{"compound": "Ca2 Ga2 O5", "space_group": "Ima2", "system": "Ga-site Cd (4-fold site), dopant: Cd, 12.5%", "method": "hybrid DFT (HSE06)", "largest spin moment on one atom [μB]": 0.194}
{"compound": "Co1 Cu1 Ni4", "space_group": "P4/mmm", "system": "(101) face, 9.6 Å thick", "method": "hybrid DFT (HSE06)", "theoretical band gap [eV]": 0.00}
{"compound": "Rb2CaZn2Se4", "space_group": "C2/m", "method": "DFT (r2SCAN)", "mean electron mass [electron masses]": 0.24}
{"compound": "VRh3", "space_group": "Pm-3m", "system": "La substituting for V, 1 in 8", "method": "r2SCAN+SOC", "density of states within about 0.4 eV of the Fermi level [states/eV per atom]": 0.717}
{"compound": "La1 Ni3 Zn2", "system": "(110)-oriented film, approximately 12 Å thick, indexed in the unit cell of the ordered structure", "method": "HSE12", "theoretical band gap [eV]": 0.00}
{"compound": "Pt8Ge", "space_group": "I4/mmm", "system": "(110) surface, 11.7 Å film", "method": "vdW-DF3-opt2", "work function [eV]": 5.82}
{"compound": "Ag1 Br3 Rb2", "space_group": "Pnma", "method": "DFT (r2SCAN)", "lattice constant a [Å]": 9.624, "lattice constant b [Å]": 4.679, "lattice constant c [Å]": 18.77}
{"compound": "N1 Zn1 Zr3", "space_group": "Cmcm", "system": "neutral Zr monovacancy (14-fold site), 30-atom cell, μi = μi(pure element)", "method": "BEEF-vdW", "remark": "doubtful: it includes the strain energy of another functional's geometry", "defect formation energy [eV]": 3.34}
{"compound": "langasite-type Ba3Ga3Si2NbO14", "system": "O-site H (site 1 of 3), dopant: H, 3.57%", "method": "DFT (r2SCAN)", "lattice constant a [Å]": 8.525, "lattice constant c [Å]": 5.240, "mean distance from the doped site to its nearest neighbour [Å]": 1.519, "change in volume per atom [%]": 0.479}
{"compound": "Sc4Co2Cu", "space_group": "R-3m", "system": "(0001) surface, 21.1 Å film", "method": "r2SCAN+rVV10", "density of states within about 0.2 eV of the Fermi level [states/eV per atom]": 0.701}
{"compound": "Ba1 Fe1 O4 Sr1", "space_group": "Cmcm", "system": "neutral H in an interstitial position, 28-atom cell, μi = μi(pure element)", "method": "hybrid DFT (HSE06)", "remark": "doubtful: it includes the strain energy of another functional's geometry", "defect formation energy [eV]": -1.67}
{"compound": "Hf3 In3 Ti2", "space_group": "P6_3/mcm", "system": "neutral Ne in an interstitial position, 32-atom cell, μi = μi(pure element)", "method": "MS-PBEl", "remark": "doubtful: it includes the strain energy of another functional's geometry", "defect formation energy [eV]": 4.13}
{"compound": "In1 Sb1 Te3", "space_group": "Pnma", "system": "2D sheet, 2-layer-thick film", "method": "r2SCAN+D3(BJ)", "cleavage energy [J/m²]": 0.28}
{"compound": "Co1 K2 N6 Na1 O12", "space_group": "Fm-3", "system": "neutral N monovacancy, supercell size: 44 atoms", "method": "DFT (r2SCAN)", "mean outward shift of the defect site's first shell of neighbours [Å]": -0.605, "largest shift of a host atom [Å]": 1.052}
{"compound": "Cr1 S6 V2", "space_group": "C2/m", "system": "2D sheet, 2-layer-thick film", "method": "r2SCAN+D3(BJ)", "remark": "doubtful: the cells may differ in a second way, such as a distortion that only some of them made, so their differences needn't come from the stated change", "density of states within about 0.2 eV of the Fermi level [states/eV per atom]": 0.228, "spin polarisation near the Fermi level [%]": 75.82, "largest spin moment on one atom [μB]": 2.549}
{"compound": "Ba4SiCl4", "space_group": "C2/m", "system": "(110) surface, 13.2 Å film", "method": "WC", "remark": "doubtful: it includes the strain energy of another functional's geometry", "surface energy [J/m²]": 0.43}
{"compound": "Bi3 S2 Sb1 Se2 Te2", "space_group": "Pm", "method": "r2SCAN-L", "remark": "doubtful: it includes the strain energy of another functional's geometry", "energy of formation [eV per atom]": -0.32}
{"compound": "HP2-SiS2", "space_group": "P2_1/c", "method": "BEEF-vdW", "remark": "doubtful: it includes the strain energy of another functional's geometry", "energy of formation [eV per atom]": -0.71, "experimental value": "SiS2 (Ibam): formation enthalpy -250 kJ/mol, or -0.88 eV/atom (298 K, thermochemical tables)"}
{"compound": "Ca3 Li1 O6 Sb1", "space_group": "R-3c", "method": "DD-RSH-CAM", "theoretical widest gap near the Fermi level [eV]": 7.303, "theoretical gap between filled and empty levels [eV]": 7.303}
{"compound": "SnGe5Si8", "space_group": "Cm", "system": "neutral Si vacancy (site 4 of 8), 42-atom cell", "method": "optB88-vdW", "remark": "doubtful", "net spin moment of the cell [μB]": 0.242, "largest spin moment on one atom [μB]": 0.042}
{"compound": "Ru1 Sn2", "space_group": "I4/mcm", "system": "(100) face, 9.5 Å thick", "method": "r2SCAN+SOC", "density of states within about 0.2 eV of the Fermi level [states/eV per atom]": 0.734}
{"compound": "Bi1 La3 Ni1", "space_group": "R-3m", "method": "DFT (PBEsol)", "theoretical band gap [eV]": 0.00}
{"compound": "Ag2 Cl6 Te1", "space_group": "R-3", "system": "2D sheet, 1-layer", "method": "r2SCAN+D3(BJ)", "remark": "doubtful", "hole mass (harmonic mean over directions) [m_e]": 2.341}
{"compound": "ordered Zr0.6Ti0.4S2", "space_group": "P-1", "system": "S-site P (site 3 of 5), 1 out of 20", "method": "PET-OMat-S+D3(BJ) (machine-learned potential)", "substitution energy [eV]": 2.53}